crystal & space group & case & lab value & functional & remark & result \\
\hline
BaSi₂ & P6/mmm & [1-100] axis strained by +1%, remaining dimensions unchanged & - & MACE-MPA-0 (machine-learned potential) & - & strain energy 0.535 meV atom⁻¹; uniaxial stress σ (positive in tension) 0.656 GPa \\
ordered AlP₀.₂As₀.₆Sb₀.₂ & Cm & - & - & r2SCAN & - & theoretical minimum direct energy gap 1.424 eV \\
ordered In₀.₅Ga₀.₅Se & R3m & at 2 gigapascals & - & r²SCAN+D3(BJ) & - & lowest zone-center optical phonon frequency (negative if imaginary) 50.42 1/cm \\
Ta2V3CN4 & P3m1 & - & - & PET-OMat-S (machine-learned potential) & - & E_form -0.99 eV/atom \\
NbTi₄N₅ & C2/m & (010)-plane biaxial strain: +2% & - & SevenNet-l3i5 (machine-learned potential) & - & strain energy 11.98 meV atom⁻¹; average in-plane normal stress (+ tensile, − compressive) 9.767 GPa \\
Heusler MnPd2Al & Fm-3m & - & - & LDA & - & net magnetic moment μ 0.98 μ_B/atom \\
rutile FeF₂ & P4₂/mnm & (001)-plane biaxial strain: +2% & - & MACE-MPA-0 (machine-learned potential) & - & strain energy 3.260 meV atom⁻¹; average in-plane normal stress (+ tensile, − compressive) 1.912 GPa \\
orthorhombic Fe₃B & - & - & - & r2SCAN & - & mean atomic volume 9.9 Å³/atom \\
ordered Ga₀.₇₅In₀.₂₅N & Cmmm & - & - & PW91 & doubtful: it includes the strain energy of another functional's geometry & E_form 0.16 eV/atom \\
Mo₂SbS₂ & P2₁/m & -3% [001] uniaxial strain & unstrained Mo2SbS2 (P21/m): volume = 18.68 Å³/atom (diffraction) & PET-OMAD-S (machine-learned potential) & - & mean atomic volume 18.1 Å³/atom \\
FeTiCa₂O₆ & P4/mmm & - & - & PET-OMat-S (machine-learned potential) & - & elastic stiffness c44 85.80 GPa; VRH Poisson's ratio 0.254; longitudinal sound speed in the polycrystalline material 8.218 km s⁻¹; polycrystalline transverse sound velocity 4.721 km s⁻¹; Debye temperature (elastic) 691.5 K \\
Ge₂BiSbTe₅ & Cm & (010)-plane biaxial strain: +1% & - & PBE & - & maximum distance from Te to its first-shell neighbors 3.553 angstrom; (010) out-of-plane strain -0.097 % \\